Calculated properties

In experiments on OsSb2 (Pnnm), the formation enthalpy is -22.2 kJ/mol (powder, high-temperature direct synthesis calorimetry). According to r2SCAN+D3, marcasite-type osmium diantimonide has a formation energy from the elements of -0.09 eV per atom.

Measurements on GaBr3 (phase not stated) find a formation enthalpy of -386.6 kJ/mol, or -1.002 eV/atom (298 K). At the r2SCAN+rVV10 level, gallium(III) bromide (GaBr3) (space group P21/c) shows a formation energy from the elements of -0.91 eV per atom.

As measured, LaH2 (Fm-3m) has a formation enthalpy of -207.5 kJ/mol. At the LAK level, fluorite-type LaH2 (space group Fm-3m) shows a formation energy from the elements of -0.74 eV per atom.

When Na2Ti6O13 (C2/m) is measured, the formation enthalpy is -6320 kJ/mol (powder, 298.15 K, hydrofluoric acid solution calorimetry). At the vdW-DF3-opt2 level, Na2Ti6O13 (space group C2/m) shows a formation energy from the elements of -3.09 eV per atom.

As measured, Zn3P2 (P42/nmc) has a formation enthalpy of -159.1 kJ/mol (298 K). According to r²SCAN, alpha-zinc phosphide (space group P42/nmc) has a formation energy from the elements of -0.27 eV per atom.

According to r2SCAN+rVV10, RbTiO(AsO4) (space group Pna21) has a formation energy from the elements of -2.39 eV per atom.

At the PBE+U level, orthorhombic Ruddlesden–Popper La4310 (space group Cmce) shows a formation energy from the elements of -2.60 eV per atom.

When BaCrO4 (Pnma) is measured, the formation enthalpy is -1428 kJ/mol (298 K). According to DFT-LDA, barium chromate (BaCrO4) (space group Pnma) has a formation energy from the elements of -2.70 eV per atom.

According to revPBE+D3, calcium magnesium silicide (CaMgSi) (space group Pnma) has a formation energy from the elements of -0.51 eV per atom.

Experiment gives Ni31Si12 (P321) a formation enthalpy of -1850 kJ/mol. At the OFR2 level, γ-Ni31Si12 shows a formation energy from the elements of -0.47 eV per atom.

Experiment gives ThS (Fm-3m) a formation enthalpy of -399.6 kJ/mol (298 K). According to RPA, thorium monosulfide (ThS) (space group Fm-3m) (single point on the r2SCAN geometry) has a formation energy from the elements of -1.77 eV per atom.

According to r²SCAN, Cs1 Sb1 Se2 (space group P21/c) has a formation energy from the elements of -0.85 eV per atom.

According to r2SCAN+D4, In1 Na1 O6 Te2 (space group Pbca) has a formation energy from the elements of -1.50 eV per atom.

According to MS2, TlBiTe2 (space group R-3m) has a formation energy from the elements of -0.27 eV per atom.

According to rVV10, K4 Nb2 S11 (space group Pca21) has a formation energy from the elements of -0.98 eV per atom.

When Ca3WO6 (P21/c) is measured, the formation enthalpy is -2930.5 kJ/mol (298 K). According to r2SCAN+D3, double perovskite tricalcium tungstate has a formation energy from the elements of -3.11 eV per atom.

As measured, MgO (Fm-3m) has a formation enthalpy of -612 kJ/mol (298 K). According to r2SCAN+rVV10, magnesia (MgO) (space group Fm-3m) has a formation energy from the elements of -3.03 eV per atom.

At the BLYP level, Ga4 Ge1 Pb4 S12 (space group P-421c) shows a formation energy from the elements of -0.62 eV per atom.

In the lab, Re2O7 (P212121) shows a formation enthalpy of -1240.1 kJ/mol, or -1.4281 eV/atom (298 K). According to PET-MAD (a learned potential that was trained on r2SCAN), at its own relaxed structure and not DFT's, rhenium heptoxide (Re2O7) (space group P212121) has a formation energy from the elements of -1.63 eV per atom.

At the vdW-DF3-opt2 level, L12 Mn3Ir (space group Pm-3m) shows a formation energy from the elements of -0.19 eV per atom.

Measurements on AgI (P63mc) find a formation enthalpy of -14.9 kcal/mol (hexagonal). According to MS2, beta-silver(I) iodide (space group P63mc) has a formation energy from the elements of -0.15 eV per atom.

At the GGA-PBEsol level, Sc5 Sn3 (space group P63/mcm) shows a formation energy from the elements of -0.74 eV per atom.

According to optB88-vdW, ErPdSb (space group F-43m) has a formation energy from the elements of -1.11 eV per atom.

At the rev-vdW-DF2 level, Ba2 Cl2 Cu3 O4 (space group I4/mmm) shows a formation energy from the elements of -1.67 eV per atom.